Computed values

We ran TPSS on a (001)-oriented surface of moganite (SiO2) (film 3.4 angstroms in thickness) and found that its conduction band minimum below the vacuum level is 3.30 eV. In the lab, SiO2 (amorphous) shows an electron affinity of 0.9 eV (298 K).

When In2AlAs3(100) surface [I-4m2, No. 119] (film 10.5 angstroms in thickness) is calculated with PBEsol, the ionization potential (IP) is 4.97 eV.

When KInTe2 [I4/mcm, No. 140] is calculated with PBE+D3(BJ), the volume is 33.5 A^3/atom. Measurements on it find a volume of 33.53 Å³/atom (diffraction).

We ran PBE on Ni2GeSi(010) surface [Pmc21, No. 26] (film 16.9 angstroms in thickness) and found that its electronic DOS in a window of about ±0.2 eV centered on the Fermi energy is 0.426 states/eV per atom.

When a neutral missing Pt atom (V_Pt) (site 2 of 3) in Pt3Al [P4/mbm, No. 127] (supercell of 32 atoms) is calculated with PBEsol, the mean outward relaxation of the nearest neighbours around the defect is -0.043 Å and the displacement d_max of the most displaced host atom is 0.058 Å.

When a neutral missing S atom (V_S) in a sheet of HfS2 (supercell of 36 atoms) is calculated with PBEsol, the separation of the outermost nuclei along the surface normal is 3.477 Å, the mean outward relaxation of the nearest neighbours around the defect is 0.559 Å and the displacement d_max of the most displaced host atom is 0.640 Å.

We ran HSE06@PBE on wurtzite AlP(11-20) surface (film 3.9 angstroms in thickness) and found that its calculated VBM–CBM gap is 3.03 eV. Measurements on bulk AlP (F-43m) find a band gap of 2.52 eV.

When Si substituting for P (site 3 of 3) in In3Al4P3As4 [R3m] (1 in 12) is calculated with PBE, the calculated HOMO-LUMO gap is 0.000 eV.

We ran MS2 on Mg6S4TeSe [P3, No. 143] (remark: doubtful: it includes the strain energy of another functional's geometry) and found that its formation energy referenced to the P31m phases of Mg3S2Se and Mg3S2Te is -0.723 meV/atom.

When Al on the Si site (Al_Si) (next to 2 Si, 3 Ti and 4 Zr) in ZrTiSi2 [P21/m, No. 11] (doped with 6.25% aluminum) is calculated with r2SCAN, the lattice parameter a is 5.187 Å, the lattice parameter b is 3.720 Å, the unit-cell parameter c is 6.810 Å, the mean distance between the dopant and its 9 nearest neighbours is 2.692 Å and the lattice volume change on a per-atom basis is 0.800 %.

When the (100) surface of CaN2 [I4/mmm] (8.9 Å film) is calculated with PBEsol, the mean distance to the closest neighbouring atom is 1.614 Å, the film thickness measured between the outermost atomic centers is 7.290 Å and the min. internuclear distance is 1.205 Å.

We ran PBEsol on BaSnHfZrO6 [Fmm2, No. 42] and found that its crystallographic density Dx is 7.180 g cm⁻³, its mean distance to the closest neighbouring atom is 2.152 Å, its lattice parameter a is 8.296 Å, its lattice parameter b is 16.58 Å, its unit-cell parameter c is 8.362 Å and its average distance from Zr to its 6 nearest neighbors is 2.102 Å.

When Nb2VCN2 [I4/mmm, No. 139] is calculated with PET-OMat-S (machine-learned potential) (remark: without LO-TO splitting), the highest Γ-point phonon frequency is 777 cm-1.

When In2AlGaO6 [R3, No. 146] is calculated with PBEsol, the shear sound speed (polycrystalline) is 3.626 km s⁻¹ and the Debye characteristic temperature from elastic data is 547.9 K.

We ran PBE+D3(BJ) on the (0001) surface of Li3Bi [P63/mmc] (12.7 Å film) and found that its conduction band minimum below the vacuum level is 2.36 eV.

When CoPt2Si6 [Immm] is calculated with SevenNet-l3i5 (machine-learned potential), the Voigt–Reuss–Hill shear modulus is 24.66 GPa, the Hill Young's modulus EH is 70.18 GPa and the largest normal-mode wavenumber at the simulation cell's Brillouin-zone center is 338.9 cm-1.

We ran MACE-MPA-0 (machine-learned potential) on Si(110) surface (7.7 Å layer with hydrogen surface passivation) and found that its excess energy per unit surface area vs. the bulk and free H2 molecules is 0.034 J m⁻².

We ran vdW-DF-C09 on SrAuSi3 [I4mm, No. 107] and found that its electronic DOS in a window of about ±0.4 eV centered on the Fermi energy is 0.269 states/eV per atom.

We ran PBE on CoPtSi2(001) surface [P21, No. 4] (film 4.8 angstroms in thickness) and found that its WF is 4.91 eV.

We ran r²SCAN+rVV10 on the (110) surface of FeCoMn2 [F-43m] (4.0 Å film) and found that its largest local magnetic moment (spin contribution) is 4.021 Bohr magnetons.

We ran PET-OMat-S (machine-learned potential) on Ni2Ga3 [P-3m1, No. 164] and found that its E_form is -0.40 eV/atom.

We ran PET-OMat-S+D3(BJ) (machine-learned potential) on the (100) surface of α-PbO2 [Pbcn] (7.6 Å film) and found that its surface formation energy is 1.29 J m⁻².

When Br on the S site (Br_S) in HfSnSSe3 [P3m1, No. 156] (1 of 4 replaced) is calculated with PBE+D3(BJ), the energy of substitution is -0.15 eV.

We ran r²SCAN+D3(BJ) on a sheet of Sb2STe2 [R3m] (3 layers) (remark: doubtful: it includes the strain energy of another functional's geometry) and found that its energy of cleavage is 0.43 J m⁻².